DFT results

| crystal | symmetry | case | experiment | functional | remark | result |
|---|---|---|---|---|---|---|
| MgCd2BeTe4 | #8 | - | - | LDA | - | computed band gap 1.07 eV |
| SnPb2S3 | I4/mmm | +1.5% uniaxial strain along [001], other dimensions held | - | PET-OMAD-S (machine-learned potential) | - | energy relative to the unstrained structure 2.254 meV/atom; longitudinal stress in uniaxial tension (+) or compression (−) 1.870 GPa |
| NaLiI6O16 | P-4 | at 5 GPa | - | PBE | doubtful | electron effective mass m* 0.67 m_e |
| silicon(IV) oxide | #180 | - | SiO2 (phase not stated): formation enthalpy = -3.15 eV/atom (298 K, crystalline) | WC | doubtful: it includes the strain energy of another functional's geometry | heat of formation -2.76 eV per atom |
| Ag3Sb | Pmm2 | +1% biaxial strain in the (100) plane | unstrained Ag3Sb (Pmm2): volume = 18.69 Å³/atom (diffraction) | r2SCAN | - | V/N 19.8 Å³/atom |
| beta-Si3N4 | P63/m | - | Si3N4 (γ, spinel, Fd-3m): band gap = 5.05 eV | PBE+D3 | - | computed minimum direct band gap 4.410 eV |
| BaH2GeO4 | #122 | pressurized to 6 GPa | - | optB88-vdW | - | V/N 12.2 Å³/atom |
| Sr2TaSnO6 | #123 | - | - | r2SCAN | doubtful | electronic density of states near the Fermi level (within about 0.2 eV) 0.108 states/eV per atom |
| ZnSiO3 | C2/m | +3% uniaxial strain along [010] | - | MACE-MPA-0 (machine-learned potential) | - | energy relative to the unstrained structure 6.870 meV/atom; longitudinal stress in uniaxial tension (+) or compression (−) 7.128 GPa |
| InAlO3 | #146 | - | - | PBEsol | - | V/N 11.2 Å³/atom |
| ordered W0.75Mo0.25SeTe | #25 | uniaxial [001] strain of +2%, laterally clamped | - | PBE+D3(BJ) | doubtful | electron effective mass m* 0.48 m_e |
| ordered InTe0.125Se0.125S0.75 | #8 | (010) in-plane biaxial strain of -1.5% | - | optB86b-vdW | - | computed minimum direct band gap 1.319 eV |
| InAl5N5As | #156 | - | - | LDA | - | computed band gap 0.00 eV |
| CoPtAl2 | P3m1 | - | - | EAM (force field) | doubtful: it relaxed to a cell whose proportions differ from the given one's by over 8% | lowest optical-branch frequency at the BZ center (negative for an imaginary mode) 20.75 cm^-1 |
| rock-salt titanium(III) nitride | - | - | bulk modulus = 288 GPa (rock salt (B1)) | PBE | - | bulk modulus B0 277 GPa |
| AgW2O6 | #225 | - | - | PBEsol | - | calculated density 8.316 g/cm^3; mean distance to the closest neighbouring atom 2.014 angstrom; lattice constant a 7.700 angstrom; mean distance d_avg of the 12 nearest atoms from the Ag site 2.722 angstrom |